{"compound": "spinel CdIn2O4", "lab value": "a = 9.167 Å (spinel)", "method": "B3LYP", "unit cell dimension a [angstrom]": 9.284}
{"compound": "PtSe2", "space_group": "P-3m1", "method": "rVV10", "remark": "the same as without the splitting, since it is a metal in rVV10", "NAC-corrected ω_max at Γ [cm-1]": 205}
{"compound": "kagome-staircase Ni3O8V2", "method": "optB86b-vdW", "elastic stiffness constant C33 [GPa]": 222, "elastic stiffness constant C44 [GPa]": 59.2, "elastic stiffness constant C66 [GPa]": 63.5}
{"compound": "L12 TaRh3", "space_group": "Pm-3m", "lab value": "volume 14.38 Å³/atom (diffraction)", "method": "optB86b-vdW", "volume [Å³ per atom]": 14}
{"compound": "face-centered cubic Au", "lab value": "C44 42.6 GPa (single crystal, 300 K)", "method": "HSEsol", "elastic stiffness constant C33 [GPa]": 191, "elastic stiffness constant C44 [GPa]": 41.3, "elastic stiffness constant C66 [GPa]": 41.3}
{"compound": "beta-GeS2", "space_group": "P2_1/c, #14", "lab value": "a = 6.695, b = 16.037, c = 11.423 Å (monoclinic layered, single crystal, 300 K, single-crystal X-ray diffraction, on the paper's own axes)", "method": "HSE06+D3", "unit cell dimension a [angstrom]": 6.665, "b lattice parameter [angstrom]": 15.955, "length of lattice vector c [angstrom]": 11.143, "lattice angle β [deg]": 90.79}
{"compound": "cubic AgBiCl6Cs2", "lab value": "C44 8.6 GPa (give or take 1, at 293 K, by Brillouin light scattering, on a single crystal)", "method": "rVV10", "elastic stiffness constant C33 [GPa]": 52.3, "elastic stiffness constant C44 [GPa]": 7.6, "elastic stiffness constant C66 [GPa]": 7.6}
{"compound": "iseite (Mn2Mo3O8)", "lab value": "volume 11.50 Å³/atom (diffraction)", "method": "vdW-DF3-opt2", "volume [Å³ per atom]": 11}
{"compound": "Mo2S3", "space_group": "P2_1/m, #11", "method": "rVV10", "total magnetic moment per atom [μB/atom]": 0.0}
{"compound": "Fe2MnGa", "space_group": "Fm-3m", "method": "HSEsol", "calculated electronic band gap [eV]": 0.0}
{"compound": "HfNiSn half-Heusler", "method": "rev-vdW-DF2", "formation energy from the elements [eV atom⁻¹]": -0.7}
{"compound": "BFe2O12P3", "space_group": "P6_3/m, #176", "method": "r²SCAN", "m_spin(Fe) [μ_B]": 3.92}
{"compound": "chrysoberyl (Al2BeO4)", "method": "r2SCAN0", "elastic stiffness constant C33 [GPa]": 563, "elastic stiffness constant C44 [GPa]": 158, "elastic stiffness constant C66 [GPa]": 158}
{"compound": "Rb2CuCl4", "space_group": "Cmce", "lab value": "volume 28.70 Å³/atom (diffraction)", "method": "PBE+D3", "volume [Å³ per atom]": 28}
{"compound": "MgCu2-type Al2Lu", "method": "revPBE+D3", "volume [Å³ per atom]": 18}
{"compound": "Eu3S9Sb4", "space_group": "Pnma, #62", "lab value": "volume 24.77 Å³/atom (diffraction)", "method": "HSE06+D3", "volume [Å³ per atom]": 23}
{"compound": "Ni2B", "space_group": "I4/mcm", "lab value": "volume 8.82 Å³/atom (diffraction)", "method": "PET-OMATPES (a learned potential that was trained on r2SCAN), at its own relaxed structure and not DFT's", "volume [Å³ per atom]": 9}
{"compound": "AlPd2", "space_group": "Pnma, #62", "method": "AM05", "formation energy from the elements [eV atom⁻¹]": -0.8}
{"compound": "CCuNS", "space_group": "Pbca, #61", "system": "single point on the r2SCAN geometry", "lab value": "CCuNS (rhombohedral beta-CCuNS, R3m): smallest direct gap 3.84 eV (film, UV-vis absorption)", "method": "HISS", "calculated minimum direct band gap [eV]": 4.27}
{"compound": "ThO2", "space_group": "Fm-3m", "system": "on the r2SCAN structure", "lab value": "band gap 5.5 eV (approximate)", "method": "r2SCANh", "calculated electronic band gap [eV]": 5.8}
{"compound": "orthorhombic BaI2", "space_group": "Pnma, #62", "lab value": "formation enthalpy -602 kJ/mol (298 K)", "method": "PBE+D3", "formation energy from the elements [eV atom⁻¹]": -1.9}
{"compound": "titanite-type CaO5Si2", "lab value": "a = 6.342 Å (single crystal, single-crystal X-ray diffraction at room pressure, on the paper's own axes)", "method": "revTPSS", "unit cell dimension a [angstrom]": 6.375, "b lattice parameter [angstrom]": 8.423, "length of lattice vector c [angstrom]": 6.585, "lattice angle β [deg]": 113.34}
{"compound": "Ba2GdNbO6 double perovskite", "space_group": "I4/m, #87", "lab value": "volume 15.33 Å³/atom (diffraction)", "method": "RPBE", "volume [Å³ per atom]": 16}
{"compound": "grossite (Al4CaO7)", "lab value": "volume 12.32 Å³/atom (diffraction)", "method": "rVV10", "volume [Å³ per atom]": 13}